DFT results

DFT-HSE06 run on ScAgS2 (C2) finished: calculated Eg^dir = 2.845 eV
Stillinger-Weber (force field) run on Hg5Se4Te (R3m), -1.2% uniaxial strain along [0001] finished: strain energy = 0.727 meV per atom, uniaxial stress (+ tensile, − compressive) = -0.660 GPa
DFT-r2SCAN run on iridium monosilicide (IrSi) (P21/c) finished: V/N = 13.8 Å³ per atom; vs observed: IrSi (Pnma): volume 13.99 Å³/atom (diffraction)
DFT-r2SCAN run on gallium(III) phosphide (GaP) (P42/mnm) finished: crystallographic density Dx = 3.913 g/cm3, average nearest-neighbour interatomic distance = 2.342 Å, a = 6.655 Å, c lattice constant = 3.859 Å, average bond length from Ga to its 4 closest atoms = 2.366 Å; vs observed: GaP (zincblende, F-43m): density 4.13 g/cm³ (300 K)
DFT-r2SCAN run on TaZrMo4 (F-43m) finished: density of states within about 0.2 eV of the Fermi energy = 0.572 states/eV per atom
r2SCAN+rVV10 run on Na3RbAg2Bi2 (Pm) finished: calculated band gap Eg = 0.61 eV
DFT-PBEsol run on LaSc5O9 (Cm) (remark: doubtful: the cell and its end members may not have kept one structure) finished: ΔE_mix vs. C2/m Sc2O3 and C2/m La2O3 = 49.30 meV per atom
DFT-PBEsol run on InScAl3Sb5 (Imm2) (remark: doubtful) finished: average electronic part of the relative permittivity = 12.90, n_avg (long-wavelength limit, mean over directions) = 3.592
rVV10 run on LiBiS (P21/m) finished: V/N = 25.2 Å³ per atom
r2SCAN-L run on TaMnRu2 (P4/mmm) finished: magnetization M = 0.99 μB per atom
DFT-HSE06 run on K2YBiS4 (P2/m), +1.5% uniaxial strain along [100] finished: a = 7.204 Å, unit cell dimension b = 4.062 Å, c lattice constant = 7.682 Å, crystallographic density Dx = 3.910 g/cm3, average nearest-neighbour interatomic distance = 2.891 Å, smallest first-neighbour distance of yttrium = 2.773 Å
HSE06+D3(BJ) run on TiNbSe4 (P2/m), -2% biaxial strain in the (001) plane finished: density of states within about 0.2 eV of the Fermi energy = 0.360 states/eV per atom, strain energy = 8.501 meV per atom, mean in-plane normal stress in the tension-positive convention = -3.503 GPa